DFT-PBEsol run on CrPd3Co2O6 (C2/m) finished: net magnetic moment = 0.25 μB per atom
rev-vdW-DF2 run on CrPtS4 (P2/m), -1.5% uniaxial strain along [001] finished: longest distance from S to its first shell of neighbours = 2.407 Å, mean transverse strain = 0.504 %
DFT-HSE06 run on ordered Hf0.5Ti0.5S2 (P-3m1), -1% biaxial strain in the (0001) plane finished: calculated smallest direct gap = 1.130 eV
PET-MAD-S 1.6+D3(BJ) (machine-learned potential) run on In3As2P (P3m1) finished: elastic constant C44 = 22.03 GPa, Poisson's ratio (Hill average) = 0.316, Vickers hardness (empirical estimate) = 3.836 GPa, longitudinal speed of sound in a polycrystal = 4.197 km/s, transverse speed of sound in a polycrystal = 2.176 km/s, elastic Debye temperature = 241.4 K
DFT (LDA) run on SiPdGe (P4/nmm) finished: density of states within about 0.2 eV of the Fermi level = 0.462 states/eV per atom
DFT-PBEsol run on stishovite (silicon(IV) oxide) (P42/mnm) finished: elastic constant C33 = 714.5 GPa, elastic constant C44 = 238.9 GPa, Poisson's ratio (Hill average) = 0.210, longitudinal speed of sound in a polycrystal = 11.61 km/s, transverse speed of sound in a polycrystal = 7.031 km/s, elastic Debye temperature = 1164 K [measured: C33 = 776 GPa (stishovite (rutile structure), 298 K), C44 = 252 GPa (stishovite (rutile structure), 298 K), Poisson's ratio = 0.217 (stishovite), longitudinal speed of sound = 11.92 km/s (stishovite, 300 K), transverse speed of sound = 7.36 km/s (stishovite, 298 K, isotropic average from elastic moduli), Debye temperature = 1217 K (stishovite, 298 K, from elastic constants, from room-temperature elastic moduli)]
DFT-r2SCAN run on YAlN2 (C2/m) finished: volume = 12.4 Å³ per atom
DFT-PBEsol run on Pb5Sn5S6Te4 (Cm), -1.2% biaxial strain in the (100) plane finished: lattice constant a = 30.66 Å, lattice constant b = 4.222 Å, lattice constant c = 8.532 Å, density = 7.073 g/cm³, mean distance to the nearest neighbour = 2.875 Å, shortest distance from Te to its first shell of neighbours = 2.999 Å
DFT-PBEsol run on Y2Se2Te (I-4m2) finished: volume = 32.9 Å³ per atom
DFT-PBE run on Li2Co12As3P4 (P-6) finished: largest spin moment on one atom = 0.750 μB
DFT-r2SCAN run on Si5C3 (P-43m) finished: lowest optical phonon at the zone centre (negative if imaginary) = 263.9 cm⁻¹
DFT-PBEsol run on dilithium tungstate (Fd-3m), +2.4% biaxial strain in the (001) plane finished: volume = 11.0 Å³ per atom [measured: unstrained Li2WO4 (C2/c): volume = 10.36 Å³/atom (diffraction)]
DFT-PBE run on Y2CN (R-3m) finished: density = 5.418 g/cm³, mean distance to the nearest neighbour = 2.483 Å, lattice constant a = 3.501 Å, lattice constant c = 17.66 Å, mean distance from the Y site to its 6 nearest neighbours = 2.501 Å
DFT-r2SCAN run on Lu4Ti3O12 (R-3), -1% biaxial strain in the (0001) plane finished: strain normal to the (0001) plane = 1.286 %
DFT-PBE run on CoFe (R-3m), at 7.5 GPa finished: density of states within about 0.2 eV of the Fermi level = 1.171 states/eV per atom, mean Fermi velocity = 2.806 10⁵ m/s, spin polarisation near the Fermi level = -41.26 %, largest spin moment on one atom = 2.368 μB, enthalpy relative to the CsCl type structure = 114.9 meV/atom [measured: CoFe (ordered CsCl type, Pm-3m) at ambient pressure: ordered moment = 3.05 μB (for Fe, approximate)]
DFT-PBEsol run on RuAl3 (Cmmm), on the lattice of AgAl3 finished: density of states within about 0.2 eV of the Fermi level = 0.802 states/eV per atom, spin polarisation near the Fermi level = -16.34 %, largest spin moment on one atom = 0.202 μB
PET-MAD-S 1.6 (machine-learned potential) run on spinel CdGa2O4 (Fd-3m), +2% uniaxial strain along [110] finished: volume = 11.5 Å³ per atom
DFT-PBE run on D022 HfAl3 (I4/mmm) finished: volume = 17.3 Å³ per atom
PET-OMat-S (machine-learned potential) run on Sn2PbSeTe2 (P3m1) finished: volume = 32.1 Å³ per atom
MACE-MPA-0 (machine-learned potential) run on SrPbTi2O6 (Pmm2), +0.8% biaxial strain in the (100) plane finished: energy relative to the unstrained cell = 0.739 meV/atom, mean in-plane stress, positive in tension = 1.119 GPa
rev-vdW-DF2 run on TaMo3S4Se4 (P3m1), +2% biaxial strain in the (0001) plane, other dimensions held finished: density of states within about 0.4 eV of the Fermi level = 0.215 states/eV per atom, energy relative to the unstrained cell = 10.77 meV/atom, mean in-plane stress, positive in tension = 4.467 GPa
DFT-PBE run on HfNiGeSi (Pm), -2.4% biaxial strain in the (001) plane finished: density of states within about 0.2 eV of the Fermi level = 0.531 states/eV per atom, mean in-plane stress, positive in tension = -4.348 GPa
GFN1-xTB (tight binding) run on SnSiGe2 (R3m), -0.8% uniaxial strain along [0001] finished: volume = 25.3 Å³ per atom
DFT-PBEsol run on Tl2ClI (Amm2), -4.5% uniaxial strain along [100], other dimensions held finished: mean electron effective mass = 0.29 electron masses
PET-OMat-S (machine-learned potential) run on Co2NBr (P3m1) finished: volume = 14.2 Å³ per atom
DFT-PBEsol run on EuSnO2S (P4/mmm) finished: largest spin moment on one atom = 6.547 μB
DFT-r2SCAN run on Si5C3Ge2 (R3m), at 10 GPa (remark: doubtful: the k-mesh, or the interpolation on it, may be too coarse) finished: density of states within about 0.2 eV of the Fermi level = 0.184 states/eV per atom
DFT-PBEsol run on ordered Sn0.25Ge0.75O2 (Immm), -0.8% uniaxial strain along [010] finished: calculated band gap = 1.23 eV
DFT-r2SCAN run on ZrTa5C6 (P-3m1), -1% uniaxial strain along [11-20] finished: volume = 11.3 Å³ per atom
DFT (LDA) run on B2 IrAl (Pm-3m) (remark: doubtful) finished: density of states within about 0.2 eV of the Fermi level = 0.254 states/eV per atom
AM05 run on boron subphosphide (R-3m) (remark: without LO-TO splitting) finished: highest zone-center phonon frequency = 1060 cm⁻¹
r2SCAN+rVV10 run on InBN2 (P3m1) finished: density of states within about 0.4 eV of the Fermi level = 0.404 states/eV per atom